With r²SCAN, we obtain for Sc3InS6 in R3 a calculated lowest direct bandgap of 2.17 eV.
With HSE06, we obtain for negative charge carriers (e⁻) in BrNdO in P4/nmm, No. 129 a maximum power factor divided by relaxation time at room temperature of 39 ×10¹⁰ W/(m K² s), a maximum power factor divided by relaxation time at 600 K of 85 ×10¹⁰ W/(m K² s) and a maximum power factor divided by relaxation time at 900 K of 110 ×10¹⁰ W/(m K² s).
Calculations on La3YSc4O12 in Pm with r²SCAN yield a one-dimensional rms displacement of La atoms at 298 K of 0.072 Å, a one-dimensional rms displacement of Y atoms at 298 K of 0.076 Å, a one-dimensional rms displacement of Sc atoms at 298 K of 0.062 Å and a one-dimensional rms displacement of O atoms at 298 K of 0.084 Å.
With r2SCAN+SOC, we obtain for electrons in BiGa2S4 in P4/nnc a Seebeck coefficient S at room temperature and doping concentration 1e+18 cm⁻³ of -668 uV/K, a Seebeck coefficient S at room temperature and doping concentration 1e+19 cm⁻³ of -469 uV/K, a Seebeck coefficient S at room temperature and doping concentration 1e+20 cm⁻³ of -269 uV/K and a Seebeck coefficient S at room temperature and doping concentration 1e+21 cm⁻³ of -62 uV/K.
Calculations on Ga₂S₃ in Imm2, No. 44 with r²SCAN yield an average ħω_LO of 36 meV.
Calculations on O₄ScW in Cmmm, No. 65 with r2SCAN+U yield a max. phonon frequency of 857 1/cm, a centroid of the phonon DOS of 376 1/cm, a Debye temperature from the mean lattice vibrational frequency of 720 K, a largest phonon band gap of 0 1/cm, a vibrational energy at 0 K of 69.8 meV/atom and a specific heat at constant volume at 298 K of 0.383 kJ/(kg K).
Calculations on Ag2SnGeS4 in Pmn21 with r²SCAN yield an rms displacement of Ag along the a axis at 298 K of 0.165 Å, a r.m.s. amplitude of vibration of silver parallel to the b axis at 298 K of 0.192 Å, an rms thermal displacement of Ag atoms parallel to c at 298 K of 0.179 Å, an rms displacement of Sn along the a axis at 298 K of 0.134 Å, a r.m.s. amplitude of vibration of tin parallel to the b axis at 298 K of 0.137 Å and an rms thermal displacement of Sn atoms parallel to c at 298 K of 0.152 Å.
With r2SCAN+rVV10, we obtain for HLiO₃PTl in C2, No. 5 a volume per atom of 13.5 Å³/atom. Measurements on HLiO3PTl (C2) find a volume of 13.84 Å³/atom (diffraction).
Calculations on AsPSiZn in Cc, No. 9 with r²SCAN yield an elastic constant C46 of -0.4 GPa.
With r2SCAN+rVV10 and r2SCAN, we obtain for As2O3 in P21 an elastic constant C46 of 2.5 GPa.
With r²SCAN, we obtain for NaDyS2 in R-3m (at 600 K) a third- to second-order force ratio F_3/F_2 in percent at classical thermal displacements of 28, a percentage share of four-phonon interactions in the scattering of heat-conducting phonons of 16 and a tunnelling contribution as a percentage of thermal conductivity of 6.
Calculations on Ag₂Ba₃Te₄ in C2/m, No. 12 with HSE06+SOC yield an intrinsic S at T = 900 K (DOS scattering model) of -350 uV/K.